First-principles data

formula; space group; case; functional; result; experimental value
M-type yttrium orthotantalate; -; -; SevenNet-l3i5+D3(BJ) (machine-learned potential); volume 12.4 Å³ per atom; YTaO4 (P2/c): volume 12.25 Å³/atom (diffraction)
A7 elemental antimony; -; -1% isotropic strain within the (101̄0) plane; DFT (r2SCAN); calculated band gap 0.00 eV; unstrained Sb (amorphous): band gap 0.1 eV
SrPbZrTiO₆; Pmm2, orthorhombic; uniaxial strain ∥ [001]: -1.5%; DFT (PBE); "hole mass (harmonic mean over directions) 0.590 m_e; energy relative to the unstrained cell 0.830 meV/atom; uniaxial stress, positive in tension -1.151 GPa"; -
Ni₃Si₅Bi; P3m1, trigonal; -; DFT (PBEsol); volume 15.1 Å³ per atom; -
Rh2O3(II)-type aluminum(III) oxide; -; -; DFT (PBEsol); "density 4.045 g/cm³; mean distance to the nearest neighbour 1.864 Å; lattice constant a 7.030 Å; lattice constant b 4.812 Å; lattice constant c 4.949 Å; mean distance from the Al site to its 6 nearest neighbours 1.930 Å"; Al2O3 (alumina): density 3.9 g/cm³
GaAlAsSb; R3m, rhombohedral; +2% biaxial (101̄0) strain at constant perpendicular cell length; DFT (PBE); "energy relative to the unstrained cell 8.419 meV/atom; mean in-plane stress, positive in tension 2.400 GPa"; -
MoP; I41md; -; DFT (PBEsol); formation energy -0.71 eV per atom; -
Ga₂AlAs₃; P3m1, trigonal; -; HSE06@PBE; calculated smallest direct gap 1.267 eV; -